DFT results

Task: estimate the rev-vdW-DF2 result for Pd (Fm-3m).
Answer: rigidity modulus μ of the isotropic aggregate 47.4 GPa, isotropic Young's modulus 131 GPa, ν (polycrystalline) 0.379, C11 215 GPa, C12 163 GPa and C13 163 GPa
As measured, it has a shear modulus of 43 GPa (polycrystal), a Young's modulus of 112 GPa, a Poisson's ratio of 0.39 (polycrystal, 295 K), a C11 of 227.1 GPa (single crystal, 300 K) and a C12 of 176.04 GPa (fcc, single crystal, 300 K, adiabatic).

Q: What does r²SCAN give for scheelite-type BaMoO4 (I41/a)?
A: The rigidity modulus μ of the isotropic aggregate is 25.7 GPa, the isotropic Young's modulus is 67.9 GPa, the ν (polycrystalline) is 0.321, the C11 is 97.7 GPa, the C12 is 56.3 GPa and the C13 is 45.0 GPa.

Task: estimate the r²SCAN+D3 result for rock-salt yttrium monosulfide (Fm-3m, no. 225).
Answer: rigidity modulus μ of the isotropic aggregate 50.2 GPa, isotropic Young's modulus 130 GPa, ν (polycrystalline) 0.292, C11 256 GPa, C12 27.6 GPa and C13 27.6 GPa
When it is measured, the shear modulus is 48.88 GPa (NaCl type, polycrystal), the Young's modulus is 125.5 GPa (single crystal, isotropic average of ultrasonic single-crystal elastic constants), the Poisson's ratio is 0.284 (single crystal, isotropic average of ultrasonic single-crystal elastic constants), the C11 is 250 GPa and the C12 is 20 GPa.

Q: What does BLYP give for rock-salt PbSe (Fm-3m)?
A: The rigidity modulus μ of the isotropic aggregate is 24.8 GPa, the isotropic Young's modulus is 61.7 GPa, the ν (polycrystalline) is 0.244, the C11 is 93.9 GPa, the C12 is 13.3 GPa and the C13 is 13.3 GPa.
In the lab, it shows a shear modulus of 25.3 GPa (300 K, from measured sound speeds, ultrasonic pulse-echo), a Young's modulus of 64.8 GPa, a Poisson's ratio of 0.29 (rock salt, ultrasonic sound velocity), a C11 of 123.7 GPa (300 K) and a C12 of 19 GPa (300 K).

Q: What does MS2 give for beta-lead difluoride?
A: The rigidity modulus μ of the isotropic aggregate is 23.8 GPa, the isotropic Young's modulus is 64.7 GPa, the ν (polycrystalline) is 0.360, the C11 is 113 GPa, the C12 is 58.8 GPa and the C13 is 58.8 GPa.
As measured, it has a shear modulus of 22.7 GPa (β), a Young's modulus of 60.6 GPa (β), a Poisson's ratio of 0.333 (fluorite, single crystal, 300 K, Hill average of single-crystal constants, ultrasonic pulse), a C11 of 88.8 GPa (cubic, single crystal, 300 K) and a C12 of 47.2 GPa (fluorite, single crystal).

Task: estimate the r²SCAN+rVV10 result for SrIn<sub>2</sub>As<sub>2</sub> (P6<sub>3</sub>/mmc, no. 194).
Answer: rigidity modulus μ of the isotropic aggregate 33.2 GPa, isotropic Young's modulus 82.2 GPa, ν (polycrystalline) 0.239, C11 99.1 GPa, C12 29.0 GPa and C13 29.7 GPa

Task: estimate the LAK result for eulytite-type BGO.
Answer: rigidity modulus μ of the isotropic aggregate 42.8 GPa, isotropic Young's modulus 104 GPa, ν (polycrystalline) 0.213, C11 122 GPa, C12 29.5 GPa and C13 29.5 GPa
Experiment gives it a C11 of 115.8 GPa (single crystal, 298 K) and a C12 of 27 GPa (single crystal, 298 K).

Q: What does AM05 give for NaCl-type terbium mononitride?
A: The rigidity modulus μ of the isotropic aggregate is 128 GPa, the isotropic Young's modulus is 307 GPa, the ν (polycrystalline) is 0.200, the C11 is 358 GPa, the C12 is 76.9 GPa and the C13 is 76.9 GPa.

Task: estimate the revPBE+D3 result for szomolnokite (FeSO<sub>4</sub>·H<sub>2</sub>O) (C2/c, no. 15) (remark: D3 may have made this false).
Answer: rigidity modulus μ of the isotropic aggregate 23.4 GPa, isotropic Young's modulus 60.5 GPa, ν (polycrystalline) 0.294, C11 114 GPa, C12 55.3 GPa and C13 29.3 GPa

Q: What does rVV10 give for B2 cesium iodide?
A: The rigidity modulus μ of the isotropic aggregate is 8.84 GPa, the isotropic Young's modulus is 22.3 GPa, the ν (polycrystalline) is 0.258, the C11 is 27.3 GPa, the C12 is 9.3 GPa and the C13 is 9.3 GPa.
When it is measured, the shear modulus is 7.2 GPa, the Young's modulus is 18 GPa, the Poisson's ratio is 0.27 (cubic, polycrystal, 293 K), the C11 is 24.5 GPa (single crystal, 293 K, ultrasonic) and the C12 is 6.36 GPa (single crystal, 298 K).

Q: What does PBE+D3 give for chromium germanium carbide MAX phase?
A: The rigidity modulus μ of the isotropic aggregate is 97.1 GPa, the isotropic Young's modulus is 251 GPa, the ν (polycrystalline) is 0.294, the C11 is 310 GPa, the C12 is 138 GPa and the C13 is 145 GPa.
In the lab, Cr2GeC (P63/mmc) shows a shear modulus of 80 GPa (211 MAX phase), a Young's modulus of 200 GPa (polycrystal) and a Poisson's ratio of 0.29 (ultrasound).

Task: estimate the r²SCAN0 result for zircon-type erbium orthovanadate.
Answer: rigidity modulus μ of the isotropic aggregate 61.0 GPa, isotropic Young's modulus 162 GPa, ν (polycrystalline) 0.328, C11 287 GPa, C12 55.9 GPa and C13 97.8 GPa
Experimentally, it has a C11 of 256.6 GPa (Brillouin scattering), a C12 of 53 GPa (Brillouin scattering) and a C13 of 79 GPa (Brillouin scattering).